Calculated properties

Ca$_2$AuSb in P4/mmm by r2SCAN+rVV10 => EFG tensor eigenvalue V$_{zz}$ for Au -12.4 ×10²¹ V/m², η$_Q$(Au) 0.00
monoclinic Pd8AuTe2 in C2/m, monoclinic by r2SCAN meta-GGA => EFG tensor eigenvalue V$_{zz}$ for Au -4.11 ×10²¹ V/m², η$_Q$(Au) 0.35, Au quadrupolar coupling constant C$_Q$ (absolute value) 54.3 MHz, highest nuclear quadrupole resonance frequency of gold 27.7 MHz
GdOAt in P4/nmm by r2SCAN with spin–orbit coupling => orbital magnetic moment of gadolinium with spins along c 0.022 Bohr magnetons, orbital magnetic moment of astatine with spins along c 0.006 Bohr magnetons, orbital magnetic moment of gadolinium with spins along [110] 0.020 Bohr magnetons, orbital magnetic moment of astatine with spins along [110] 0.005 Bohr magnetons
TlMoHBr$_6$ in C2 by r2SCAN+U+rVV10 shifted to the HSE06 gap => direct optical absorption coefficient α at λ = 589 nm 15 per μm
La$_4$SnSi$_3$ in Cm by r2SCAN meta-GGA => Drude plasma energy ħΩ_p 2.13 eV, root-mean-square Fermi velocity 2.81 ×10⁵ m/s, ρλ 32.5 ×10⁻¹⁶ Ω m², ω$_p$,min 2.00 eV, largest principal plasma frequency 2.31 eV, ρ × λ (best axis) 28.6 ×10⁻¹⁶ Ω m²
GdSiI in P-3m1 by r2SCAN+rVV10 => visible light transmittance of a 10 nm film 56 %
Mg3RuIr2Sn3 in P-62m by r2SCAN meta-GGA => EFG tensor eigenvalue V$_{zz}$ for Ir 7.33 ×10²¹ V/m², η$_Q$(Ir) 0.00, Ir quadrupolar coupling constant C$_Q$ (absolute value) 145 MHz, highest nuclear quadrupole resonance frequency of iridium 72.3 MHz
monoclinic CoFeTe4 in P2_1/c, monoclinic by r2SCAN meta-GGA => magnetization 0.26 T, electron spin polarisation at ε$_F$ 86 %
platinum(IV) sulfate (Pt(SO$_4$)$_2$) in C2/m, at 600 K by r2SCAN+rVV10 => phonon thermal conductivity (κ$_{ph}$) 3.0 W/(m·K), κ$_{lat}$ without phonon-isotope scattering 3.0 W/(m·K), κ$_{lat}$ (grain size 100 nm) 2.7 W/(m·K), thermal diffusivity due to phonons 1.1 mm²/s, anharmonic linewidth/frequency (heat-capacity-weighted, %) 2.6
γ-copper molybdate by r2SCAN meta-GGA => T$_N$ 14 K, mean-field transition temperature T$_{MF}$ 169 K, Weiss constant θ -109 K; vs experimental value: Néel temperature = 1.75 K (roughly, by heat capacity, on a polycrystal)
TaRh$_2$Ir in P4/mmm by r2SCAN meta-GGA => EFG tensor eigenvalue V$_{zz}$ for Ir -5.90 ×10²¹ V/m², η$_Q$(Ir) 0.00, Ir quadrupolar coupling constant C$_Q$ (absolute value) 116 MHz, highest nuclear quadrupole resonance frequency of iridium 58.2 MHz
Ir$_2$FeGa in I4/mmm by r2SCAN meta-GGA => EFG tensor eigenvalue V$_{zz}$ for Ir 6.71 ×10²¹ V/m², η$_Q$(Ir) 0.00, Ir quadrupolar coupling constant C$_Q$ (absolute value) 132 MHz, highest nuclear quadrupole resonance frequency of iridium 66.2 MHz
Ba8BiP4 in F-43m by r2SCAN+rVV10 => ΔE$_f$ -1.09 eV atom⁻¹
SrAu$_2$Sn$_2$ in I4/mmm by r2SCAN meta-GGA => Au quadrupolar coupling constant C$_Q$ (absolute value) 79.2 MHz, highest nuclear quadrupole resonance frequency of gold 39.6 MHz
Ba$_2$ZnN$_2$ in I4/mmm, antisite nitrogen on the zinc sublattice, in the growth that favours it most by r2SCAN with HSE06 band edges (remark: further charges may be stable) => formation energy (E$_F$ = E$_g$/2) 1.13 eV
CsMn(CN)$_3$ in Fm$\bar{3}$m, at 600 K by r2SCAN meta-GGA => frequency at which the normalised accumulated lattice thermal conductivity for 100 nm crystallites reaches 90% 350 1/cm
SrTi$_2$O$_5$ in C2 by r2SCAN meta-GGA => root-mean-square displacement of Sr along one axis at 0 K 0.045 Å, root-mean-square displacement of Ti along one axis at 0 K 0.039 Å, root-mean-square displacement of O along one axis at 0 K 0.059 Å
Nb$_2$NiIr in P4/mmm by r2SCAN meta-GGA => EFG tensor eigenvalue V$_{zz}$ for Ir -4.40 ×10²¹ V/m², η$_Q$(Ir) 0.00, Ir quadrupolar coupling constant C$_Q$ (absolute value) 86.8 MHz, highest nuclear quadrupole resonance frequency of iridium 43.4 MHz
orthorhombic tantalum(V) nitride, niobium substitutional on tantalum, site 8f at 0 0.13 0.56, in equilibrium with the phases into which the crystal would decompose by r2SCAN with HSE06 band edges => formation energy (E$_F$ = E$_g$/2) 0.53 eV
Mn$_2$Te$_2$Se in R$\bar{3}$m by r2SCAN with spin–orbit coupling => orbital magnetic moment of manganese with spins along c 0.038 Bohr magnetons, orbital magnetic moment of tellurium with spins along c 0.045 Bohr magnetons, orbital moment per Mn atom (M ∥ a) 0.039 Bohr magnetons, orbital moment per Te atom (M ∥ a) 0.053 Bohr magnetons
GaAlSb2 in P-4m2, Sb on Ga's site by DD-RSH-CAM (remark: further charges may be stable) => trap level E$_t$ − E$_v$ (+1/+2) 0.37 eV, trap depth E$_c$ − E$_t$ (+1/+2) 0.79 eV, trap level E$_t$ − E$_v$ (0/+1) 0.67 eV, trap depth E$_c$ − E$_t$ (0/+1) 0.49 eV
lithium hafnate (Li$_2$HfO$_3$) in C2/c, aluminum substitutional on hafnium, in the growth that favours it most by r2SCAN with HSE06 band edges => formation energy (charge 0, Fermi level at VBM) 1.47 eV, formation energy (charge -1, Fermi level at VBM) 2.92 eV
Ti$_2$CrIr$_2$PdAl$_2$ in P$\bar{4}$m2 by r2SCAN with spin–orbit coupling => magnetocrystalline anisotropy coefficient -0.68 MJ/m³, E$_{MCA}$ -0.48 meV per magnetic atom
La2AgAuGe2 in P-6m2, 197Au Mössbauer spectrum by r2SCAN meta-GGA => Au quadrupole splitting 4.64 mm/s, EFG tensor eigenvalue V$_{zz}$ for Au 43.7 ×10²¹ V/m², η$_Q$(Au) 0.00